First-principles data

At the HSE06 level, a freestanding sheet of SSb₂Sc₂Se₄Te (remark: doubtful) shows an E_vac − E_VBM of 5.17 eV.
According to LDA, the (010) surface of scandium indium aluminum nitride Sc₂InAlN₄ (C2/m) (film thickness 6.4 Å) has an E_vac − E_VBM of 4.05 eV.
At the PBEsol level, the (0001) surface of β-Si3N4 (P63/m) (4.4 Å film) shows an E_vac − E_VBM of 5.88 eV.
At the PBEsol level, the (110) surface of hafnium zirconium oxide HfZrO₄ (I4₁/a) (film thickness 5.4 Å) shows an E_vac − E_VBM of 5.29 eV.
According to HSE03, a freestanding sheet of BiSbSnTe₄ (R3m) (2-layer-thick film) (remark: doubtful) has an E_vac − E_VBM of 5.00 eV.
At the PBE+D3 level, a freestanding sheet of indium gallium selenide In₃GaSe₄ (Pm) (2-layer-thick film) (remark: doubtful) shows an E_vac − E_VBM of 5.52 eV.
According to PBEsol, rock-salt CsI (110) (film thickness 13.5 Å) has an E_vac − E_VBM of 5.14 eV. When CsI (Pm-3m) is measured, the ionisation energy is 6.45 eV (photoelectric threshold).
According to PBE, the (001) surface of galena (PbS) (Fm-3m) (18.0 Å film) has an E_vac − E_VBM of 4.47 eV. Experiment gives PbS (Fm-3m) an ionisation energy of 5 eV (photoemission threshold).
At the PBEsol level, anti-CdCl2-type Cs₂O (11-20) (film thickness 6.2 Å) shows an E_vac − E_VBM of 2.41 eV.
At the PBEsol level, Al₃As₃Ga₂P₂ (010) (Cm) (film thickness 4.0 Å) shows an E_vac − E_VBM of 5.63 eV.
According to HSEsol, the (010) surface of HfO2 (P21212) (7.7 Å film) has an E_vac − E_VBM of 4.75 eV.
At the r2SCAN+rVV10 level, a freestanding sheet of 3R-S₂W (2-layer-thick film) (remark: doubtful) shows an E_vac − E_VBM of 5.39 eV. When S2W (R3m) is measured, the ionisation energy is 5.74 eV (film, 1 layer).
According to WC, the (100) surface of MnVO4 (Pmn21) (5.7 Å film) has an E_vac − E_VBM of 5.70 eV.
According to LDA, a sheet of GeSb2Se4 (R3m) (1 layer) (remark: doubtful) has an E_vac − E_VBM of 5.69 eV.
At the optB88-vdW level, a freestanding sheet of H₂Mg₂O₃ (P-3m1) (2-layer-thick film) shows an E_vac − E_VBM of 4.14 eV.
According to HSE06, a sheet of BP (P63/mmc) (2 layers) (remark: doubtful: the k-points may have missed a band edge, or a crossing of bands) has an E_vac − E_VBM of 5.53 eV.
According to HSE06, a freestanding sheet of molybdenum tungsten sulfide MoWS₄ (C2/m) (3-layer-thick film) has an E_vac − E_VBM of 5.65 eV.
At the r2SCAN level, a freestanding sheet of indium sulfide InS shows an E_vac − E_VBM of 6.69 eV.
According to HSEsol, the (100) surface of stishovite (O₂Si) (P4₂/mnm) (film thickness 4.2 Å) has an E_vac − E_VBM of 10.26 eV. In experiments on O2Si (amorphous), the ionisation energy is 9.4 eV.
At the r2SCAN level, the (11-20) surface of ScGaO3 (R3c) (5.2 Å film) shows an E_vac − E_VBM of 6.85 eV.
According to r2SCAN, the (100) surface of lithium scandium indium oxide Li₂ScInO₄ (I-4m2) (film thickness 4.2 Å) has an E_vac − E_VBM of 5.47 eV.
At the PBE+D3(BJ) level, a sheet of 3R-MoS2 (R3m) (2 layers) (remark: doubtful) shows an E_vac − E_VBM of 5.43 eV. In experiments on MoS2 (2H monolayer, P63/mmc), the ionisation energy is 6.02 eV (monolayer, UPS).
According to r2SCAN, cubic ClCsO₄ (001) (film thickness 16.2 Å) has an E_vac − E_VBM of 7.43 eV.
At the PBE0@PBE level, a sheet of GeH (P-3m1) (2 layers) shows an E_vac − E_VBM of 5.55 eV.